Compound; Symmetry; System; Method; Result; experiment
CsFeSe2; Immm, No. 71; -; DFT-PBE; magnetic moment 0.00 μB per atom; -
gamma2′-AuCd; -; -; DFT-r2SCAN; formation enthalpy -0.21 eV/atom; AuCd (phase not stated): formation enthalpy -9.28 kcal/mol (298.15 K)
LiMnFeO3; C2221; -; DFT-HSE06; "site magnetic moment (max.) 3.97 μB; μ_0M_s 0.00 T; energy change from FM to the most stable non-FM ordering -252 meV per magnetic atom"; -
AlCo2Fe2; R-3m, No. 166; -; DFT-r2SCAN; "site magnetic moment (max.) 2.84 μB; μ_0M_s 1.71 T; magnitude of the spin polarisation of the Fermi-level density of states 24 %; energy change from FM to the most stable non-FM ordering 178 meV per magnetic atom"; -
thallium indium disulfide; I4/mcm, No. 140; -; r2SCAN+rVV10; "density ρ 6.32 g/cm^3; energy above the lowest-energy combination of other phases 493 meV per atom; atomization energy per atom 3.01 eV/atom; D(E_F) 0.05 per eV per atom"; -
Li2Be11H24; Cc; -; DFT-r2SCAN; magnetic moment 0.00 μB per atom; -
Al2EuO6Y; Pmc2_1, No. 26; -; DFT-PBE; magnetic moment 0.60 μB per atom; -
Ba3CuO5Sr; Cmcm, No. 63; -; DFT-r2SCAN; "site magnetic moment (max.) 0.48 μB; μ_0M_s 0.00 T; energy change from FM to the most stable non-FM ordering -78 meV per magnetic atom"; -
Fe3O5; C2/m, No. 12; -; DFT-r2SCAN; cell volume per atom 11.2 Å³/atom; -
Ba2SiP4; I-42d; -; DFT-r2SCAN; "shear modulus 31 GPa; E-modulus 77 GPa"; -
ClGaS; Pca2_1, No. 29; -; DFT-HSE06; theoretical direct gap E_g^dir 4.53 eV; -
Ag2I6Te; C2, No. 5; -; DFT-HSE06; theoretical E_gap 1.67 eV; -
Cl16Cs8Cu7; Immm, No. 71; -; DFT-r2SCAN; cell volume per atom 34.1 Å³/atom; -
Gd3Au2In; P-3m1; -; DFT-r2SCAN; magnetic moment 0.00 μB per atom; -
Na3AlAs2; Ibam; -; DFT-r2SCAN; electronic dielectric permittivity ε_el (r2SCAN meta-GGA) 6.40; -
Ba2HgMoO6; R-3, No. 148; -; DFT-r2SCAN; "density ρ 7.38 g/cm^3; energy above the lowest-energy combination of other phases 80 meV per atom; atomization energy per atom 5.01 eV/atom"; -
MnNi3; P63/mmc; -; DFT-r2SCAN; cell volume per atom 11.2 Å³/atom; MnNi3 (Pm-3m): volume 11.60 Å³/atom (diffraction)
IrPtSr; Imma, No. 74; -; DFT-r2SCAN; "density ρ 13.56 g/cm^3; atomization energy per atom 5.51 eV/atom; D(E_F) 0.50 per eV per atom"; -
BiGeTe3; R-3, No. 148; -; r2SCAN+D4; cell volume per atom 34.4 Å³/atom; -
BiLi3N2; P-3m1, No. 164; -; DFT-r2SCAN; "density ρ 6.63 g/cm^3; energy above the lowest-energy combination of other phases 414 meV per atom; atomization energy per atom 2.78 eV/atom"; -
RbAgNi4Se4; P4/mmm; -; r2SCAN+rVV10; formation enthalpy -0.34 eV/atom; -
CsKO3Te; P6_3, No. 173; -; DFT-PBE; "density ρ 3.96 g/cm^3; atomization energy per atom 3.69 eV/atom"; -
RuOs8Pd; P3m1; no spin; DFT-r2SCAN; bulk modulus 378 GPa; -
Rh2Te; Fm-3m, No. 225; -; DFT-PBE; magnetic moment 0.00 μB per atom; -